First-principles data

With r2SCAN+rVV10 shifted to the HSE06 gap, we obtain for C24H22CuN4O4 (P-1) a refractive index extrapolated to infinite wavelength of 1.77, an optical permittivity ε_opt of 3.13, an index of refraction at 589 nm of 1.81, a Δn (long-wavelength limit) of 0.439, a Δn at 589 nm of 0.493 and an Abbe value of 25.
Calculations on AgMgUS4 (Imma) with r2SCAN yield a mh* along c of 1.3 m0, a hole mass along the a-axis of 4.5 m0 and a mh* along b of 4.6 m0.
Calculations on BiCu3O2(SeO3)2Cl (Pmmn) with r2SCAN+rVV10 yield a volume of 14.5 Å^3/atom. Experimentally, it has a volume of 14.73 Å³/atom (diffraction).
With r2SCAN, we obtain for SrCaZnSi3 (Fmmm) an interband contribution to ε2 at 0.5 eV of 11, an interband contribution to ε2 at 0.75 eV of 14, an interband contribution to ε2 at 1 eV of 20, an interband contribution to ε2 at 1.25 eV of 16, an interband contribution to ε2 at 1.5 eV of 9.4 and an interband contribution to ε2 at 2 eV of 4.9.
With HSE06, we obtain for Cs3Mn2Br2Cl5 (I4/mmm) a largest sphere-integrated Mn moment magnitude of 4.50 μB.
With r2SCAN, we obtain for MgPdAs (F-43m) a number of 4d electrons per palladium atom in filled states of 9.5, a barycentre of the filled part of the Pd 4d band referenced to the Fermi energy of -3.33 eV, a number of 4s electrons per arsenic atom in filled states of 1.8, a barycentre of the filled part of the As 4s band referenced to the Fermi energy of -11.03 eV, a number of 4p electrons per arsenic atom in filled states of 4.1 and a barycentre of the filled part of the As 4p band referenced to the Fermi energy of -3.18 eV.
Calculations on Ba4PdGa (C2/c) with r2SCAN yield a magnitude of the Ga quadrupole coupling constant of 23.6 MHz and a frequency of the uppermost Ga NQR line of 11.8 MHz.
With r2SCAN, we obtain for ScRuB4 (Pbam) an interband contribution to ε2 at 3 eV of 16 and an interband contribution to ε2 at 5 eV of 9.2.